Computed values

ordered Ga₀.₅Al₀.₅Bi in R3m, (11-20) slab, 11.2 Å thick / HSE06 (remark: doubtful: it includes the strain energy of another functional's geometry) / E_surf 0.41 J m-2
FrTl₂In in P2₁/m, neutral Tl-site vacancy (VTl) (site 2 of 2), 32-atom simulation cell / HSE12s / average DOS within approximately ±0.4 eV of the Fermi level 0.417 states/eV per atom
cadmium telluride (CdTe) in Pnma, (001) slab, 11.5 Å thick / TPSS (remark: doubtful: it includes the strain energy of another functional's geometry) / E_surf 0.06 J m-2
δ′-niobium nitride in P6₃/mmc, Pt dopant on a Nb site (PtNb), 1 out of 18 / TM / average DOS within approximately ±0.4 eV of the Fermi level 0.244 states/eV per atom
TlC₄O₂F₂ in P-1 / PBEsol / length of lattice vector a 3.783 Å / b 6.872 Å / unit-cell parameter c 10.10 Å; vs lab value: a = 3.718, b = 6.76, c = 10.202 Å (293 K, X-ray diffraction, on the paper's own axes)
LaPt₄Zn₆ in P-6m2, Mg dopant on a Zn site (MgZn) (11-fold site), 1 out of 18 / HISS / average DOS within approximately ±0.4 eV of the Fermi level 0.297 states/eV per atom
RbAu₂PSe₄ in I222, (100) slab, 12.8 Å thick / HSE06 / ionization potential (IP) 5.45 eV
L12 Pd₃Fe in Pm-3m / r2SCAN / total magnetic moment per atom 1.11 μB/atom; vs lab value: saturation moment per atom = 1.09 μB (Cu3Au type, 0 K, ordered state)
SnWO5 in C2, In substituting for Sn, 1 in 4 / WC (remark: doubtful: it includes the strain energy of another functional's geometry) / ΔE_sub 1.86 eV
Ca3NiGa3 in P-1, Pd substituting for Ni, 1 in 4 / LDA / average DOS within approximately ±0.4 eV of the Fermi level 0.664 states/eV per atom
Sb2SeTe2 in Pnma, As substituting for Se, 1 in 8 / PBEsol / length of lattice vector a 9.130 Å / b 6.023 Å / unit-cell parameter c 12.10 Å / doped-site bond distance d_avg, averaged over the 2 nearest neighbours 2.611 Å / ΔV/V (per-atom volumes) -0.060 %
Pd₄AgO₈ in C2/m, (110) slab, 5.2 Å thick / HSE06 / calculated band gap 0.00 eV
TaMo4CN4 in P3m1, neutral N vacancy (site 3 of 4), 40-atom cell / HSE06 / average DOS within approximately ±0.4 eV of the Fermi level 0.287 states/eV per atom
MgCuAs in P6₃mc, (11-20) slab, 4.1 Å thick / PET-OMAD-S (machine-learned potential) / E_surf 0.94 J m-2
Y3NbRu4 in P4/mmm / HSEsol / average DOS within approximately ±0.4 eV of the Fermi level 0.334 states/eV per atom
YMnAlS₄ in Imma, Sn dopant on an Al site (SnAl), 1 out of 4 / HSE06 (remark: not the ground state; doubtful: the moment doesn't fit the electron count, so bands are partly filled on this k-mesh) / calculated energy separation between the highest filled and lowest empty states 0.000 eV / total spin moment ms of the cell 19.5 μ_B / max. atomic spin moment ms 4.496 μ_B